First-principles data

Within r2SCAN, monoclinic K2CdSnS4 (C2, No. 5) (+0.8% uniaxial strain along [010]) is found to have a volume of 28.7 Å³/atom.
Pd3Sn (R-3m) was studied in HISS, where its volume equals 15.9 Å³/atom. Measurements on Pd3Sn (Pm-3m) find a volume of 15.71 Å³/atom (diffraction).
Within r2SCAN, orthorhombic NbCrCo (Imma, No. 74) (at 12 GPa) is found to have a volume of 12.5 Å³/atom.
monoclinic BaSr2Mg2As4 (C2/m, No. 12) was studied in r2SCAN, where its volume equals 27.7 Å³/atom.
orthorhombic HF (Cmc21, No. 36) (at 1 GPa) was studied in r2SCAN+D4, where its volume equals 7.9 Å³/atom.
rhombohedral Sr2AsI (R-3m, No. 166) was studied in r2SCAN+SOC, where its volume equals 36.2 Å³/atom.
Ca3Nb2O8 (R-3m) was studied in PBEsol, where its volume equals 14.2 Å³/atom.
Within PBEsol, CuAu-I-type MnPd (+1% biaxial strain in the (001) plane) is found to have a volume of 14.1 Å³/atom. Measurements on unstrained MnPd (P4/mmm) find a volume of 14.84 Å³/atom (diffraction).
orthorhombic AuPdSn (Imm2, No. 44) was studied in HSE06 (remark: doubtful: it relaxed to a cell whose proportions differ from the given one's by over 8%), where its volume equals 19.5 Å³/atom.
rhombohedral Nb3C2 (R-3c, No. 167) was studied in r2SCAN, where its volume equals 13.0 Å³/atom.
tetragonal Pd3Au (I4/mmm, No. 139) was studied in PET-OMat-S (machine-learned potential), where its volume equals 15.9 Å³/atom.
rhombohedral ordered Mg0.4Zn0.6S0.4Te0.6 (R3m, No. 160) was studied in PET-OMat-S (machine-learned potential), where its volume equals 27.2 Å³/atom.
Within SevenNet-0 (machine-learned potential), Ga3AlN3As (Pm) is found to have a volume of 14.1 Å³/atom.
Within r2SCAN+D3(BJ), orthorhombic Al2Te5 (Cmc21, No. 36) is found to have a volume of 32.9 Å³/atom.
tetragonal ordered FeRh3Al0.5Ga1.5 (I4mm, No. 107) was studied in PET-OMat-S (machine-learned potential), where its volume equals 13.8 Å³/atom.
Within PET-OMAD-S (machine-learned potential), orthorhombic Mo2IrCuAl2 (F222, No. 22) is found to have a volume of 14.7 Å³/atom.